Computed values

Experiment gives AuFe (P4/mmm) an ordered moment of 2.5 μB (film, for Fe).
Q: What does r²SCAN give for AuFe (P4/nmm)?
A: The largest atomic moment is 3.04 μB, the magnetisation is 1.17 T, the size of the spin polarisation at Fermi level is 60 % and the lead of parallel spins over the best other order is 14 meV per magnetic atom.

Q: What does r²SCAN give for Ba4Y3F17 (R-3)?
A: The density is 5.29 g/cm³, the energy above competing phases is -11 meV/atom and the cohesive energy is 5.85 eV/atom.